DFT results

Compound & Space group & System & Method & Remark & Calculated E$_{gap}$ [eV] & measured \\
\hline
zincblende zinc oxide & - & - & WC & - & 0.6 & band gap 3.27 eV (zinc blende) \\
Ba$_3$Lu$_4$O$_9$ & R32, rhombohedral & shear strain of +3.6% between the [11-20] and [1-100] directions & GGA-PBEsol & - & 3.1 & unstrained Ba3Lu4O9 (R3): band gap 5.64 eV (powder, diffuse reflectance) \\
tin carbide (SnC) & P4$_2$/mnm, tetragonal & - & LDA (VWN) & - & 1.0 & - \\
Ga$_4$AlBN$_6$ & R3, rhombohedral & uniaxially strained by -1% along [0001] & HSE & - & 4.2 & - \\
In$_2$AlN$_3$ & P3m1, trigonal & - & N12 & - & 0.5 & - \\
ordered Cs$_{0.25}$Rb$_{0.25}$K$_{0.5}$I & P2/m, monoclinic & - & DSH & - & 6.6 & - \\
ordered Sn$_{0.5}$Ge$_{0.5}$O$_2$ & I-4m2, tetragonal & (001) biaxial strain, ε = -1.6% & GGA-PBEsol & - & 1.3 & - \\
TiPtSi & F-43m, cubic & - & HSE & - & 1.7 & - \\
Lu3Sb2S & P-3m1 & - & r²SCAN & - & 0.0 & - \\
Nb2Mo2CN3 & Pm & - & HSE & - & 0.0 & - \\
Ag$_2$HgCl$_2$Br$_2$ & C2, monoclinic & - & SCAN & - & 1.5 & - \\
strontium pyrovanadate (Sr$_2$V$_2$O$_7$) & C2/m, monoclinic & - & HSE & - & 4.9 & Sr2V2O7 (P-1): band gap 2.97 eV (powder, UV-visible absorption edge) \\
ordered ZnS$_{0.25}$Se$_{0.75}$ & P-43m, cubic & under 4 GPa & DD-r2SCANH & - & 3.1 & - \\
ordered In$_{0.4}$Sc$_{0.4}$Al$_{0.2}$N & R3m, rhombohedral & using the Y$_2$Sc$_2$AlN$_5$ cell parameters & GGA-PBEsol & - & 1.0 & - \\
CsRbS & R-3m, rhombohedral & - & DSH & - & 4.3 & - \\
V$_2$TiReS$_8$ & Pmm2, orthorhombic & - & vdW-DF2 & - & 0.0 & - \\
Sn$_2$Ge$_5$C & Cmm2, orthorhombic & (100) biaxial strain, ε = -0.8% & GGA-PBEsol & - & 0.0 & - \\
Ba$_2$InO$_3$Br & P4/nmm, tetragonal & - & evGW0@r2SCAN & - & 3.4 & - \\
ZnSnSe & P3m1, trigonal & - & r2SCAN+SOC & - & 0.0 & - \\
GaSCl & P2$_1$/m, monoclinic & - & HSE06+D3 & - & 4.0 & - \\
silver cyanide (AgCN) & P6mm, hexagonal & - & mTASK & - & 3.6 & - \\
ordered Cd$_{0.75}$Hg$_{0.25}$S$_{0.5}$Se$_{0.5}$ & R3m, rhombohedral & - & WC & doubtful: the gap is so narrow that the bands may be crossed or inverted & 0.1 & - \\
KNa$_2$POS$_3$ & Cm, monoclinic & - & vdW-DF-cx & - & 3.2 & - \\
Ba$_2$CoAuN & P4/mmm, tetragonal & under 1.5 GPa & HSE & - & 0.0 & - \\